Task: estimate the GGA-PBEsol result for the Sc-Mn-Fe-Au compound Sc2MnFeAu8 (space group #139) (remark: without LO-TO splitting).
Answer: highest zone-center phonon frequency 256 cm⁻¹

Q: What does r²SCAN give for the Zr-Fe compound Zr2Fe (space group #63) (remark: doubtful; without LO-TO splitting)?
A: The highest zone-center phonon frequency is 205 cm⁻¹.

Task: estimate the r²SCAN result for the W-Ru compound W3Ru (space group #71) (remark: without LO-TO splitting).
Answer: highest zone-center phonon frequency 213 cm⁻¹

Q: What does MACE-MPA-0 (machine-learned potential) give for CaInAlGe2 (space group P3m1) (on the lattice of SrInAlGe2) (remark: without LO-TO splitting)?
A: The highest zone-center phonon frequency is 211 cm⁻¹.

Task: estimate the GGA-PBEsol result for MgZn3S4 (space group P-4m2) (on the lattice of CdZn3S4) (remark: without LO-TO splitting).
Answer: highest zone-center phonon frequency 387 cm⁻¹

Task: estimate the GGA-PBEsol result for IrPtAl4 (space group C2/m) (remark: without LO-TO splitting).
Answer: highest zone-center phonon frequency 431 cm⁻¹

Task: estimate the GGA-PBEsol result for the lithium vanadium telluride LiVTe2 (space group #194) (remark: without LO-TO splitting).
Answer: highest zone-center phonon frequency 341 cm⁻¹

Q: What does HSE give for L12 CoNi3 (space group #221) ((001) plane strained biaxially by +2.4%, remaining dimensions unchanged) (remark: doubtful: the cells may be in different spin or electronic states, so their differences needn't come from the stated change; without LO-TO splitting)?
A: The highest zone-center phonon frequency is 272 cm⁻¹.

Q: What does GGA-PBEsol give for ScMo5 (space group C2/m) (at 12 GPa) (remark: without LO-TO splitting)?
A: The highest zone-center phonon frequency is 318 cm⁻¹.

Task: estimate the SevenNet-l3i5 (machine-learned potential) result for CdTl4P4S (space group R3m) (at 1.5 GPa) (remark: without LO-TO splitting).
Answer: highest zone-center phonon frequency 312 cm⁻¹

Q: What does GGA-PBEsol give for the hafnium zinc nitride Hf2ZnN (space group #194) (remark: without LO-TO splitting)?
A: The highest zone-center phonon frequency is 557 cm⁻¹.

Task: estimate the GGA-PBEsol result for rutile GeO2 (space group P42/mnm) (+4.5% shear strain between [001] and [100]) (remark: without LO-TO splitting).
Answer: highest zone-center phonon frequency 819 cm⁻¹
In the lab, unstrained GeO2 (rutile-type, P42/mnm) shows a highest zone-centre phonon of 873 cm⁻¹ (300 K, micro-Raman spectroscopy).

Q: What does PET-OMAD-S (machine-learned potential) give for the Hf-Au-In-Ga compound Hf4Au4InGa3 (space group #215) (pressure: 4 GPa) (remark: without LO-TO splitting)?
A: The highest zone-center phonon frequency is 206 cm⁻¹.

Task: estimate the GGA-PBEsol result for the zinc tin oxide Zn3SnO (space group #221) (remark: without LO-TO splitting).
Answer: highest zone-center phonon frequency 257 cm⁻¹

Task: estimate the GGA-PBEsol result for Li4Se3S (space group #156) (sheared by +1.8% between the [0001] and [11-20] axes) (remark: without LO-TO splitting).
Answer: highest zone-center phonon frequency 343 cm⁻¹

Q: What does EAM (force field) give for Co4PtNi (space group P6/mmm) (remark: without LO-TO splitting)?
A: The highest zone-center phonon frequency is 316 cm⁻¹.